Computed values

DFT (PBE) gives LiOsCa<sub>2</sub>O<sub>6</sub> in No. 225 a lattice constant a of 7.732 angstrom, a density of 5.364 g cm⁻³ and a mean nearest-neighbor separation of 2.068 angstrom.
rev-vdW-DF2 predicts that TaWS4 in P-6m2 has a cell volume per atom of 18.5 Å³/atom.
HSE06 hybrid DFT gives CdSnPBi in No. 160 a computed bandgap of 0.25 eV.
DFT-LDA gives wurtzite-derived ZnSiN<sub>2</sub> (-3% uniaxial strain along [001]) a cell volume per atom of 9.9 Å³/atom.
SevenNet-0+D3(BJ) (machine-learned potential) gives 3R-GaSe (remark: without LO-TO splitting) an ω<sub>max</sub>(Γ) of 285 cm^-1. When it is measured, the highest zone-centre phonon is 307.4 cm⁻¹ (γ, single crystal, 298 K, A1 mode, Raman scattering).
DFT (PBE) gives Mn<sub>3</sub>S<sub>4</sub> in No. 227 a lattice constant a of 9.973 angstrom, a density of 3.925 g cm⁻³, a mean nearest-neighbor separation of 2.337 angstrom, a shortest center-to-vertex distance in the S coordination polyhedron of 2.307 angstrom and a distance from sulfur to the furthest atom in its first coordination sphere of 2.411 angstrom.
DFT-LDA predicts that NiPt in No. 187 (+3.6% uniaxial strain along [0001]) (remark: doubtful) has a strain energy of 13.94 meV/atom.
r2SCAN meta-GGA predicts that Cu in No. 225 has a N(E) within ~0.2 eV of E<sub>F</sub> of 0.283 states/eV per atom and a mean Fermi velocity ⟨v<sub>F</sub>⟩ of 11.53 10⁵ m/s.
DFT-LDA gives GeC<sub>3</sub>O<sub>8</sub> in No. 5 (+4.5% biaxial strain in the (001) plane, other dimensions held) an electron effective mass of 0.94 m_0.
DFT (PBE) predicts that CaPbHfTiO6 in P-421m has a cell volume per atom of 12.8 Å³/atom.
r2SCAN meta-GGA gives a freestanding sheet of GaTe (remark: doubtful) a reciprocal of the direction-averaged inverse hole effective mass of 1.971 m_0.
r2SCAN meta-GGA gives NaCl-type CsF (+3% biaxial strain in the (001) plane) a minimum optical phonon frequency ω<sub>min</sub> at the Γ point (imaginary modes negative) of 92.08 cm^-1.
r2SCAN meta-GGA gives BaSnCO in No. 156 a computed bandgap of 0.24 eV.
rev-vdW-DF2 gives KFe<sub>2</sub>As<sub>2</sub> in No. 139 a magnetic moment per atom of 0.30 Bohr magnetons per atom.
r2SCAN meta-GGA predicts that AlBAs<sub>2</sub> in No. 160 (on the lattice of AlBP2) (remark: without LO-TO splitting) has an ω<sub>max</sub>(Γ) of 718 cm^-1.
HSE06@PBE gives InAlN<sub>2</sub> in No. 156 (at 5 GPa) a computed bandgap of 2.15 eV. As measured, Al0.5In0.5N (alloy, wurtzite, P63mc) has an optical gap of 2.56 eV (film, sputtered on sapphire, degenerate n-type 10^20-10^21 cm-3, Burstein-Moss shifted).
r2SCAN meta-GGA predicts that B7N4P3 in R3m (+0.75% biaxial strain in the (0001) plane) has a N(E) within ~0.4 eV of E<sub>F</sub> of 0.029 states/eV per atom.
r2SCAN meta-GGA gives a freestanding sheet of GeAsSe an electron affinity of 3.71 eV.
rev-vdW-DF2 predicts that NiAsSe<sub>3</sub> in No. 12 (+1.5% shear strain between [100] and [010]) has a N(E) within ~0.2 eV of E<sub>F</sub> of 0.597 states/eV per atom, a strain energy of 0.122 meV/atom and a tangential stress of 0.115 GPa.
DFT (PBE) predicts that Sr2VSnS6 in P-3m1 (at 4.5 GPa) has a magnetic moment per atom of 0.10 Bohr magnetons per atom.
CHGNet 0.3.0 (machine-learned potential) gives LaCuSTe in No. 14 (-0.75% biaxial strain in the (010) plane) a cell volume per atom of 23.8 Å³/atom. When unstrained LaCuSTe (P21/c) is measured, the volume is 23.46 Å³/atom (153 K, diffraction).
DFT (PBEsol) predicts that NiW in R-3m (on the lattice of NiFe) has a N(E) within ~0.2 eV of E<sub>F</sub> of 0.847 states/eV per atom, a mean Fermi velocity ⟨v<sub>F</sub>⟩ of 5.368 10⁵ m/s and a largest single-site spin moment (m<sub>max</sub>) of 0.000 Bohr magnetons.
r2SCAN meta-GGA predicts that PtS in No. 131 (remark: without LO-TO splitting) has an ω<sub>max</sub>(Γ) of 474 cm^-1.
DFT (PBE) predicts that Pb<sub>2</sub>GeSi<sub>5</sub> in No. 8 (-2% uniaxial strain along [010]) has a N(E) within ~0.2 eV of E<sub>F</sub> of 0.091 states/eV per atom.